DFT results

| Compound | Space group | Case | Functional | Remark | Result | observed |
|---|---|---|---|---|---|---|
| Li4H16PN3C4O12 | P1 | - | rVV10 | doubtful: it relaxed to a cell whose proportions differ from the given one's by over 8% | hole conductivity effective mass (directional harmonic mean) 6.907 m₀ | - |
| PbMg2Cl6 | P-31m | - | DFT (PBEsol) | - | theoretical direct gap Eg,dir 4.169 eV | - |
| Nb2SrO6 | Pbcn | on the lattice of CaNb2O6 | DFT (r2SCAN) | - | theoretical VBM–CBM gap 4.17 eV | unstrained Nb2SrO6 (P21/c): band gap = 4.18 eV (powder, UV-vis diffuse reflectance absorption edge) |
| Al2AgNi | Imm2 | - | MS-PBEl | - | average DOS within approximately ±0.2 eV of the Fermi level 0.392 states/eV per atom; average electron speed at the Fermi level 6.861 10⁵ m/s | - |
| MnMgRb2F6 | P4/mmm | +0.5% biaxial strain in the (001) plane | PBEsol+DMFT | not the ground state | max. long-lived d moment (PM state) 4.918 μB; instantaneous d-shell moment (maximum over sites) 4.926 μB | - |
| Zr3NbAl2C2 | P3m1 | - | DFT (r2SCAN) | - | cell length a 3.258 angstrom; unit-cell edge length c 14.42 angstrom; mass density 5.569 g/cm^3; mean nearest-neighbor separation 2.439 angstrom; minimum distance from C to its nearest neighbors 2.220 angstrom; longest C bond length in the first coordination shell 2.293 angstrom | - |
| γ′-Co3Ti | - | - | DFT (r2SCAN) | doubtful | net magnetic moment μ 0.70 μ_B/atom | - |
| Al2InCo | Cmcm | - | DFT (r2SCAN) | - | Debye temperature derived from elastic moduli 381.9 K | - |
| C40 NbSi2 | P6222 | +1.5% biaxial strain in the (10-10) plane | DFT (LDA) | - | average DOS within approximately ±0.2 eV of the Fermi level 0.401 states/eV per atom | - |
| CuCo6Ta | P4/mmm | - | vdW-DF-cx | - | theoretical VBM–CBM gap 0.00 eV | - |
| Sr | Im-3m | +1.5% biaxial strain in the (111) plane, other dimensions held | optB88-vdW | - | average DOS within approximately ±0.2 eV of the Fermi level 1.109 states/eV per atom; average electron speed at the Fermi level 2.903 10⁵ m/s; E(ε) − E(0) 2.394 meV/atom; mean in-plane stress σ∥ (positive = tensile) 0.479 GPa | - |
| VW3S6Se2 | P3m1 | - | HSE03 | - | maximum local spin moment 1.022 μB | - |
| Ga2Y2Sc3N7 | R3m | -2.4% biaxial strain in the (0001) plane | EV93 | - | hole conductivity effective mass (directional harmonic mean) 0.590 m₀ | - |
| Ta2Co3Al | P4/mmm | - | PBEsol+SOC | - | average DOS within approximately ±0.2 eV of the Fermi level 0.909 states/eV per atom | - |
| NaCl-type YTe | - | - | PET-OMat-S (machine-learned potential) | without LO-TO splitting | highest optical phonon frequency at Γ 166 1/cm | - |
| Ti2VS2Se4 | P3m1 | - | r2SCAN+D3(BJ) | - | average DOS within approximately ±0.2 eV of the Fermi level 0.125 states/eV per atom; spin polarization near EF 50.53 %; maximum local spin moment 1.191 μB | - |